First-principles data

1. Cs₂SiF₆ (cesium fluorosilicate) (Fm-3m, cubic), (110)-oriented surface, slab thickness = 12.5 Å: optB88-vdW computed E_g^dir 6.400 eV
2. chalcopyrite AgGaS2 (I-42d), (110) surface, 4.1 Å film: PBE0@PBE computed E_g^dir 4.487 eV; vs experiment: bulk AgGaS2 (chalcopyrite, I-42d): band gap 2.69 eV (300 K, direct)
3. InAlN2 (I-42d): HSE06 hybrid DFT computed E_g^dir 2.720 eV; vs experiment: Al0.5In0.5N (alloy, wurtzite, P63mc): optical gap 2.56 eV (film, sputtered on sapphire, degenerate n-type 10^20-10^21 cm-3, Burstein-Moss shifted)
4. CdZnSSe (P3m1), (11-20) surface, 8.2 Å film: GGA-PBE computed E_g^dir 1.812 eV; vs experiment: Cd0.5Zn0.5S0.5Se0.5 (wurtzite, P63mc): band gap 2.45 eV (film, 300 K, optical transmission)
5. Hf2S3Se (Cm), sheet, 2 layers: PBE0@PBE computed E_g^dir 2.514 eV
6. orpiment (arsenic(III) sulfide) (P2₁/c, monoclinic), nanosheet, 1L: HSE06@PBE computed E_g^dir 3.334 eV; vs experiment: bulk As2S3 (phase not stated): smallest direct gap 2.9 eV (single crystal, optical absorption and reflectivity)
7. wurtzite InN (P63mc): HSEsol computed E_g^dir 0.535 eV; vs experiment: band gap 0.7 eV (photoluminescence)
8. BeMgO2 (P3m1): HSE06@PBE computed E_g^dir 6.131 eV
9. α-cristobalite SiO2 (P41212), (001) surface, 8.6 Å film: DFT-LDA computed E_g^dir 3.664 eV; vs experiment: bulk SiO2 (P42/mnm): optical gap 8.75 eV (single crystal, 290 K, optical absorption threshold)
10. Si₃GeSn₂(100) surface (Imm2, orthorhombic), 6.2 Å layer with hydrogen surface passivation: GGA-PBE computed E_g^dir 1.124 eV
11. GeSb₂Te₄ (GST124) (R3m, rhombohedral): HSE06 hybrid DFT computed E_g^dir 0.421 eV
12. BAlN₂ (Pmn2₁, orthorhombic): RPBE computed E_g^dir 4.578 eV
13. BiSb₃Se₂Te₄ (Cm, monoclinic): HSE06@PBE computed E_g^dir 0.873 eV
14. 3C-SiC (F-43m): HSE06@PBE computed E_g^dir 5.740 eV; vs experiment: smallest direct gap 6.0 eV (cubic, 300 K)
15. Sn₃Se₅S (R3, rhombohedral): HSE06@PBE computed E_g^dir 1.415 eV; vs experiment: Sn3Se5S (alloy, P-3m1): optical gap 1.41 eV (300 K, piezoreflectance)
16. SrCaGe (Pnma), (100) surface, 8.2 Å film: GGA-PBE (remark: doubtful: the gap is so narrow that the bands may be crossed or inverted) computed E_g^dir 0.024 eV
17. BeSiP₂, (11-20) slab, ~11 Å thick, indexed on the ordered crystal's axes: GGA-PBEsol (remark: doubtful: the gap is so narrow that the bands may be crossed or inverted) computed E_g^dir 0.805 eV
18. KScO2 (R-3m): HSE06 hybrid DFT computed E_g^dir 5.904 eV
19. CaGaGeH(11-20) surface (P3m1, trigonal), slab thickness = 10.4 Å: PBE0@PBE computed E_g^dir 1.773 eV
20. HgCd₂S₂Se(11-20) surface (P3m1, trigonal), slab thickness = 4.2 Å: HSEsol computed E_g^dir 2.624 eV
21. W₂S₃Se (Pm, monoclinic), nanosheet, 1L: DFT-LDA computed E_g^dir 1.795 eV
22. beta-tin nitride(0001) surface, slab thickness = 6.9 Å: PBE+D3 computed E_g^dir 0.249 eV; vs experiment: bulk Sn3N4 (γ, spinel, Fd-3m): band gap 1.55 eV
23. V2O5 (Pmmn), (010) surface, 11.6 Å film: DFT-LDA computed E_g^dir 1.290 eV; vs experiment: bulk V2O5 (Pmmn): smallest direct gap 2.3 eV (powder, diffuse reflectance)
24. CoSbS (P213): HSE06 hybrid DFT computed E_g^dir 1.444 eV; vs experiment: CoSbS (Pbca): band gap 0.69 eV (polycrystal, Arrhenius slope of the intrinsic resistivity above 700 K)
25. PbSn₃O₈ (Cmmm, orthorhombic): HSE06@PBE computed E_g^dir 1.887 eV
26. SnSi₂ (C2/m, monoclinic): SCAN computed E_g^dir 0.855 eV
27. HfO₂ (hafnia) (P4₂/nmc, tetragonal), (100)-oriented surface, slab thickness = 8.9 Å: DFT-LDA computed E_g^dir 3.267 eV; vs experiment: bulk HfO2 (phase not stated): smallest direct gap 5.9 eV
28. LaSO (Cmce): HSE06@PBE computed E_g^dir 3.115 eV
29. rock-salt NaF (Fm-3m), (110) surface, 11.3 Å film: HSE06@PBE computed E_g^dir 6.980 eV; vs experiment: bulk NaF (NaCl structure, Fm-3m): band gap 11.6 eV
30. WMo2S6 (Cm): HSE06@PBE computed E_g^dir 1.466 eV
31. 2H-aluminum phosphide(10-10) surface, slab thickness = 16.8 Å: HSE06 hybrid DFT computed E_g^dir 2.691 eV; vs experiment: bulk AlP (F-43m): smallest direct gap 3.6 eV (298 K)
32. SnSiO₄(010) surface (Cmmm, orthorhombic), slab thickness = 13.0 Å: HSE06@PBE computed E_g^dir 3.166 eV